Simulation summary

| formula | symmetry | system | functional | remark | result | lab value |
|---|---|---|---|---|---|---|
| BiSb7Te12 | C2/m | - | r²SCAN+rVV10 | - | net magnetic moment μ 0.00 μ_B/atom | - |
| rock-salt HfN | Fm-3m | - | DFT-PBEsol | - | G 167 GPa; E-modulus 419 GPa | shear modulus = 202 GPa (cubic), Young's modulus = 420 GPa (ceramic, 298 K, 5% porosity) |
| ordered ScIn0.75Al0.25 | P4/mmm | - | r²SCAN, for the best-conducting or the mean polarisation | above a zero of ε1 at 1.38 eV that is too damped to count | ħω_p of the lowest plasmon (most conductive polarisation or polarisation average) 13.83 eV | - |
| Ru4Rh5 | R-3m | - | DFT (r2SCAN) | - | formation energy from the elements 0.00 eV atom⁻¹ | - |
| Mo5B6 | Cmmm | - | DFT (r2SCAN) | - | net magnetic moment μ 0.00 μ_B/atom | - |
| PtK2S2 | Immm | temperature: 300 | Boltzmann equation in r²SCAN+rVV10 | - | average lattice thermal conductivity at 300 K from the Boltzmann transport equation with r2SCAN 4.32 W/(m·K); lattice contribution to the thermal conductivity along the least conducting axis at 300 K, calculated by solving the BTE with the r²SCAN functional 2.12 W/(m·K); κ_L anisotropy (max/min) at 300 K from the r²SCAN phonon BTE 4.08; average frequency-normalised phonon linewidth at 300 K (Boltzmann transport, r2SCAN) 1.90 %; coherence fraction κ_C/(κ_P + κ_C) at 300 K from r2SCAN BTE calculations 2.22 % | - |
| CoSO4 | Cmcm | - | hybrid DFT (HSE06) | without scattering by spins | lattice contribution to the a-axis thermal conductivity at 300 K (HSE06 + BTE) 5.78 W/(m·K); κ_lat along the b axis at 300 K from the phonon Boltzmann equation in HSE06 4.43 W/(m·K); component of the lattice thermal conductivity tensor along c at 300 K (DFT-HSE06, BTE) 3.67 W/(m·K); average isotopically pure lattice thermal conductivity at 300 K (BTE, HSE06) 4.65 W/(m·K); κ_ph at 300 K along the most thermally conductive direction, from the BTE at the HSE06 level 5.78 W/(m·K) | - |
| TaTi4C4 | C2/m | (201) face | DFT (r2SCAN) | - | workfunction 3.38 eV | - |
| Ti6AgCs5Se27 | P31c | - | r²SCAN+rVV10 | - | formation energy from the elements -0.98 eV atom⁻¹ | - |
| alpha-SrSiO3 | C2/c | - | r²SCANh | - | computed smallest valence-to-conduction band separation at the same k-point 6.27 eV; crystallographic density D_x 3.67 g/cm^3; decomposition energy (negative if stable) -58 meV/atom | density = 3.65 g/cm³ (monoclinic) |
| CuCd2GaTe4 | I-42m | - | Boltzmann equation in r²SCAN | - | coherence fraction κ_C/(κ_P + κ_C) at 300 K from r2SCAN BTE calculations 2.25 %; κ_L anisotropy (max/min) at 300 K from the r²SCAN phonon BTE 1.09; lattice contribution to the thermal conductivity along the least conducting axis at 300 K, calculated by solving the BTE with the r²SCAN functional 4.11 W/(m·K); average frequency-normalised phonon linewidth at 300 K (Boltzmann transport, r2SCAN) 1.74 %; average lattice thermal conductivity at 300 K from the Boltzmann transport equation with r2SCAN 4.36 W/(m·K); r2SCAN orientationally averaged lattice thermal conductivity κ_lat for 20 nm grains at 300 K 1.28 W/(m·K) | - |
| V2RhCaBa2F14 | C2/c | - | r²SCAN+U | - | formation energy from the elements -3.43 eV atom⁻¹ | - |
| ZnLaCsTe3 | Cmcm | - | DD-r²SCANH with spin-orbit coupling | - | energy by which the lowest direct gap exceeds the band gap with the DD-r2SCANH functional 0.03 eV | - |
| Pd2La2O7 | Fd-3m | (211) face | r²SCAN+rVV10 | - | surface energy γ 1.57 J m⁻² | - |
| YCo3 | R-3m | - | DFT (r2SCAN) | - | net magnetic moment μ 1.01 μ_B/atom | saturation moment per atom = 0.3125 μB (polycrystal, 4.2 K, magnetisation isotherms to 10 T) |
| Fe7V6 | R-3m | - | DFT (r2SCAN) | - | crystallographic density D_x 7.22 g/cm^3; decomposition energy (negative if stable) 126 meV/atom; cohesive energy (E_coh) 4.66 eV atom⁻¹; density of states at the Fermi energy 0.86 per eV per atom | - |
| Ni2NaIO6 | R-3 | temperature: 300 | r²SCAN+U | - | four-phonon scattering fraction for heat-carrying modes at 300 K from the Boltzmann transport equation with r2SCAN+U 13.8 %; phonon mean free path at 50% cumulative lattice thermal conductivity at 300 K (BTE, r2SCAN+U) 31.1 nm | - |
| Rb2BaC2O6 | R-3m | - | r²SCAN+rVV10 | - | net magnetic moment μ 0.00 μ_B/atom | - |
| Zn5Ag | P-62m | - | DFT-PBEsol | - | incompressibility 104 GPa | - |
| orthorhombic chromium molybdate | - | - | r²SCAN+U | - | net magnetic moment μ 0.00 μ_B/atom | - |
| MnZn3S4 | P3m1 | - | r²SCAN+rVV10 | - | net magnetic moment μ 0.00 μ_B/atom | - |
| Na3Sn2 | R-3m | - | DFT (r2SCAN) | - | formation energy from the elements -0.22 eV atom⁻¹ | - |
| FeMgGe2O6 | C2/c | temperature: 300, mass of: Mg, mass: 65.4 | Boltzmann equation in r²SCAN+U, with Mg's mass set to 65.4 | without scattering by spins | κ_ph along b (300 K, Peierls–Boltzmann equation, r²SCAN+U, mass substitution on one element) 7.84 W/(m·K); κ_L along c at 300 K (r2SCAN+U BTE, modified mass for one element) 11.31 W/(m·K) | - |
| Pr4SiSe3 | I4/mmm | - | DFT (r2SCAN) | - | r2SCAN resistivity of a square wire of width 8 nm at 300 K, including any spin-orbit correction 40.6 μΩ·cm; τ_Drude (300 K, r2SCAN, SOC-corrected where applicable) 10.9 fs; r2SCAN Ziman electron-phonon resistivity at 77 K, SOC-corrected where applicable 4.65 μΩ·cm; r2SCAN plasma energy including any spin-orbit correction 4.07 eV; phonon-limited temperature coefficient of resistivity α (300 K) 0.357 % per K; resistivity anisotropy ρ_max/ρ_min (r2SCAN, with any spin-orbit correction) 1.58 | - |
| Zn3Cs2S4 | Ibam | - | DFT (r2SCAN) | - | κ_L along the highest-κ direction at 300 K (r2SCAN, BTE) 1.92 W/(m·K) | - |
| BaPH | R3m | - | HSE06+D3 | - | cell volume per atom 23.4 A^3/atom | - |
| olivine-type beryllium aluminate | - | - | DFT (r2SCAN) | - | crystallographic density D_x 3.71 g/cm^3; decomposition energy (negative if stable) -16 meV/atom; cohesive energy (E_coh) 6.42 eV atom⁻¹ | density = 3.72 g/cm³ (olivine, 298 K, X-ray) |
| Dy2O2IBr | P4mm | - | r²SCAN+rVV10 | 4f levels left out | computed band gap 3.92 eV | - |
| ZnNi6Ti | P4/mmm | - | DFT (r2SCAN) | - | crystallographic density D_x 8.64 g/cm^3; decomposition energy (negative if stable) 5 meV/atom; cohesive energy (E_coh) 4.53 eV atom⁻¹; density of states at the Fermi energy 0.68 per eV per atom | - |
| chalcopyrite ZnSiP2 | I-42d | - | DFT (r2SCAN) | - | cell volume per atom 18.9 A^3/atom | - |
| CuHfSi | Pnma | (210) face | DFT (r2SCAN) | - | surface energy γ 1.83 J m⁻² | - |
| BiAlCdTe | R3m | temperature: 300, mass of: Al, mass: 115.0 | Boltzmann equation in r²SCAN, with Al's mass set to 115 | - | share of κ_lat due to interband phonon tunnelling at 300 K (r2SCAN, Boltzmann equation, mass substitution on one element) 1.00 %; four-phonon contribution to the total scattering rate of heat-carrying phonons at 300 K with one element's mass modified (BTE, r2SCAN) 24.0 %; mean free path Λ_50 at which the normalized cumulative κ_lat reaches 0.5 (r²SCAN BTE, one element's mass modified, T = 300 K) 141.2 nm; r2SCAN phonon thermal conductivity in the a direction at 300 K from Boltzmann transport theory with one element's mass artificially altered 6.77 W/(m·K); phonon thermal conductivity along the b axis at T = 300 K from r²SCAN Boltzmann transport calculations with the mass of one atomic species modified 6.77 W/(m·K); κ_L along c at 300 K (r2SCAN BTE, mass of one atomic species changed) 5.96 W/(m·K) | - |